DFT results

CSn (Cm) | GGA-PBE (remark: doubtful) | density of states within about 0.2 eV of the Fermi level 0.337 states/eV per atom
BiSbSe3 (R3m), +0.5% biaxial strain in the (0001) plane | PET-OMAD-S+D3(BJ) (machine-learned potential) (remark: without LO-TO splitting) | highest zone-center phonon 197 cm-1
WMoTe4 (P-6m2) | rev-vdW-DF2 | shear modulus (Hill average) 32.13 GPa | Young's modulus (Hill average) 76.15 GPa | elastic constant C11 129.8 GPa | elastic constant C12 28.42 GPa | elastic constant C13 11.88 GPa
Ag5CuSn2 (Pmm2), -0.5% uniaxial strain along [010] | GGA-PBE | density of states within about 0.2 eV of the Fermi level 0.290 states/eV per atom | energy relative to the unstrained cell 0.105 meV/atom | uniaxial stress, positive in tension -0.336 GPa
HfGeO4 (Cmmm) | MACE-MPA-0 (machine-learned potential) | bulk modulus 195 GPa [experimental value: HfGeO4 (I41/a): bulk modulus 242 GPa (high-pressure angle-dispersive powder X-ray diffraction)]
CrReS6 (P4/m), using the MoReS6 cell parameters | GGA-PBEsol (remark: doubtful) | mean distance to the nearest neighbour 2.212 Å | mean distance from the Cr site to its 6 nearest neighbours 2.300 Å
galena (PbS) | GGA-PBE | calculated smallest direct gap 0.300 eV [experimental value: smallest direct gap 0.41 eV (rocksalt, 300 K, direct)]
Cd2Hg2S3Se (R3m) | MACE-MPA-0 (machine-learned potential) | elastic constant C44 11.88 GPa | Poisson's ratio (Hill average) 0.360 | longitudinal speed of sound in a polycrystal 3.304 km/s | transverse speed of sound in a polycrystal 1.545 km/s | elastic Debye temperature 171.2 K
WMoS2Se2 (P-6m2) | PBE+D3(BJ) (remark: without LO-TO splitting) | highest zone-center phonon 456 cm-1
ordered InP0.5Sb0.5 (P-4m2), P-4m2 atomic arrangement with 33% mixed pairs | GGA-PBE | energy relative to the Pmm2 order -3.583 meV/atom
AlTi (P-6m2), at p = 12 GPa | RPBE | density of states within about 0.2 eV of the Fermi level 1.185 states/eV per atom | mean Fermi velocity 3.049 10⁵ m/s
ordered MoS1.25Se0.75 (Cm) | PBE+D3(BJ) | formation energy -0.88 eV/atom
Al2Ge3N8Zn3 (Cmm2), at p = 2.5 GPa | GGA-PBEsol | longest distance from N to its first shell of neighbours 2.164 Å | change in volume -1.391 %
ordered SrHf0.5Ti0.5O3 (I4/m) | WC | formation energy -3.58 eV/atom
HNaO7P2Zn (P-1) | GGA-PBE | longest distance from Na to its first shell of neighbours 2.830 Å
Mg2O6PbZr (Fm-3m) | r²SCAN | density 5.260 g/cm³ | mean distance to the nearest neighbour 2.216 Å | lattice constant a 8.240 Å | mean distance from the Mg site to its 12 nearest neighbours 2.913 Å
Al4GeNi15 (P4/mmm), strained +1.5% in shear between [110] and [001] | GGA-PBEsol | largest spin moment on one atom 0.002 μB | energy relative to the unstrained cell 3.269 meV/atom | shear stress 2.025 GPa
Co2Fe4NiPt (C2/m) | GGA-PBEsol | magnetic moment 1.85 μB/atom
ordered Si0.5Ge0.25Sn0.25 (Pmm2) | GFN1-xTB (tight binding) (remark: without LO-TO splitting) | highest zone-center phonon 458 cm-1
InB2N3, sheet, +3% uniaxial strain in its plane, at right angles to a shortest lattice vector | GGA-PBE | calculated band gap 3.05 eV
Au4AgIn2Sn (Pmm2), -0.75% uniaxial strain along [100] | r²SCAN | lattice constant a 3.579 Å | lattice constant b 4.333 Å | lattice constant c 10.67 Å | density 12.49 g/cm³ | mean distance to the nearest neighbour 2.807 Å | shortest distance from Ag to its first shell of neighbours 2.843 Å
MnNi2Si (Fm-3m) | GGA-PBEsol | density of states within about 0.2 eV of the Fermi level 0.684 states/eV per atom | mean Fermi velocity 3.907 10⁵ m/s | spin polarisation near the Fermi level -30.67 % | elastic constant C11 201.1 GPa | elastic constant C12 203.1 GPa | elastic constant C44 80.71 GPa
Al4BaSi3 (P4/mmm), using the BaMg4Si3 cell parameters | DFT-LDA | density of states within about 0.2 eV of the Fermi level 0.363 states/eV per atom
ordered Sn0.25Si0.75C (P3m1) | GGA-PBE | volume 11.9 Å³/atom